Calculated properties

1. ordered ZnS0.5Se0.5 [#156], under biaxial strain of +0.5% in the (0001) plane: r²SCAN (remark: without LO-TO splitting) top optical phonon 300 cm-1
2. ordered Rb0.5K0.5NbO3 [#123]: SevenNet-l3i5 (machine-learned potential) (remark: without LO-TO splitting) top optical phonon 774 cm-1
3. ZrS2, 2D form, +2% in-plane biaxial strain: r²SCAN (remark: without LO-TO splitting) top optical phonon 332 cm-1
4. ordered Pb3Cd0.5Zn0.5Se4 [#10]: PET-OMAD-S (machine-learned potential) (remark: without LO-TO splitting) top optical phonon 151 cm-1
5. Ge2SSe [R-3m], at 6 GPa: GGA-PBE (remark: without LO-TO splitting) top optical phonon 213 cm-1
6. wurtzite InAs [P63mc]: GGA-PBE (remark: without LO-TO splitting) top optical phonon 201 cm-1; vs expt.: InAs (P63mc): highest zone-centre phonon 217.2 cm⁻¹ (nanostructure, 78 K, Raman scattering)
7. Zr3SiO8 [#215]: GGA-PBEsol (remark: without LO-TO splitting) top optical phonon 805 cm-1
8. Ga2La [#191], under biaxial strain of -1.5% in the (0001) plane: PET-OMat-S (machine-learned potential) (remark: without LO-TO splitting) top optical phonon 249 cm-1
9. AlSnCu [#69]: LDA (remark: without LO-TO splitting) top optical phonon 220 cm-1
10. ordered In0.5Ga0.5Te [#164]: PET-OMat-S+D3(BJ) (machine-learned potential) (remark: without LO-TO splitting) top optical phonon 240 cm-1
11. Sn3SSe2 [#164], in the unit cell of Pb3SSe2: CHGNet 0.3.0 (machine-learned potential) (remark: without LO-TO splitting) top optical phonon 157 cm-1
12. calcite-type GaBO3: CHGNet 0.3.0 (machine-learned potential) (remark: without LO-TO splitting) top optical phonon 1086 cm-1
13. Ba2TiSnO6 [Fm-3m], -0.8% biaxial strain in the (001) plane: GGA-PBEsol (remark: without LO-TO splitting) top optical phonon 766 cm-1
14. ordered AlSe0.5S0.5 [#187]: PBE+D3(BJ) (remark: without LO-TO splitting) top optical phonon 484 cm-1
15. ordered HgSe0.5Te0.5 [#156]: rev-vdW-DF2 (remark: without LO-TO splitting) top optical phonon 153 cm-1
16. SnTaBa2O6 [#123]: MACE-MPA-0 (machine-learned potential) (remark: without LO-TO splitting) top optical phonon 554 cm-1